| Crystal | Space group | Case | Functional | Remark | Result | observed |
|---|---|---|---|---|---|---|
| hexagonal Ni2CuGe3(21-32) surface | P63/mcm | - | r²SCAN | perhaps lowered by a distortion | surface energy γ 1.16 J/m2 | - |
| tetragonal Sr2ZnAsN | P4/mmm | - | HSE06 | - | calculated band gap Eg 0.00 eV | - |
| hexagonal KSr2PCl2 | P63/mmc | - | r²SCAN | - | G 17 GPa; modulus of elasticity 42 GPa | - |
| orthorhombic CaMgS2 | Pmmn | - | r²SCAN | - | ΔEf -2.03 eV per atom | - |
| cubic Ta4Ni25(110) surface | I-43m | non-spin-polarized | RPBE | - | surface energy γ 1.89 J/m2 | - |
| two-layer pseudowollastonite (CaSiO3) | C2/c | (10-1) surface | r2SCAN+rVV10 | - | surface energy γ 0.93 J/m2 | - |
| rhombohedral NaY2Al7C7 | R3m | - | r²SCAN | - | V/N 13.1 Å³ per atom | - |
| monoclinic ScHfNb2C4(111) surface | P2/m | sites: 2 | RPA, on RPBE's structures | - | E_ads^RPA(CO) -0.54 eV | - |
| tetragonal ThAsS | P4/nmm | - | r²SCAN | - | G 52 GPa; modulus of elasticity 134 GPa | - |
| tetragonal Ca2GeSiN4 | I-4 | - | HSE06 | - | calculated smallest direct gap 5.05 eV | - |
| PbRh3O6 | Cmcm | - | r²SCAN | - | K0 107 GPa | - |
| cubic Ag2Pd2O7 | Fd-3m | - | r²SCAN | - | G 69 GPa; modulus of elasticity 183 GPa | - |
| rhombohedral Ag3Nb4O12 | R3 | - | r²SCAN | - | net spin moment 0.05 μB/atom | - |
| vaterite-type YBO3 | C2/c | - | PBEsol, at the ground state's structure | - | estimated energy separation from the Ce³⁺ 5d state to the conduction band minimum 0.96 eV | - |
| trigonal Sc2Zr2Tl2C3(0001) surface | P-3m1 | - | r²SCAN | - | surface energy γ 0.95 J/m2 | - |
| orthorhombic Ba2LuHfHO5 | Pma2 | - | r²SCAN | - | calculated band gap Eg 3.42 eV | - |
| hexagonal Hf2TaMoC4 | P63/mmc | - | r²SCAN | - | ΔEf -0.78 eV per atom | - |
| orthorhombic Ti11IrO24 | Pmmm | - | r2SCAN+U | - | ΔEf -3.09 eV per atom | - |
| rhombohedral TaCo3 | R-3m | - | r²SCAN | - | V/N 11.8 Å³ per atom | volume = 12.21 Å³/atom (diffraction) |
| orthorhombic ordered Sn0.5Ge0.5Te | Pmc21 | - | r2SCAN+rVV10, with faces that a learned potential relaxed and DFT didn't | - | nanoparticle formation energy ΔEf at a size of 5 nm, using slab models relaxed only with a machine-learned interatomic potential -0.035 eV per atom | - |
| rhombohedral Bi7Se11 | R-3m | - | optB88-vdW | - | net spin moment 0.00 μB/atom | - |
| orthorhombic Zr2O3Te | Pca21 | - | HSE06 | - | calculated band gap Eg 1.32 eV | - |
| orthorhombic LuTe2 | Pnnm | - | HSE06 | - | calculated band gap Eg 0.67 eV | - |
| orthorhombic Sc2Co2NiSi | Cmcm | - | r²SCAN | - | net spin moment 0.00 μB/atom | - |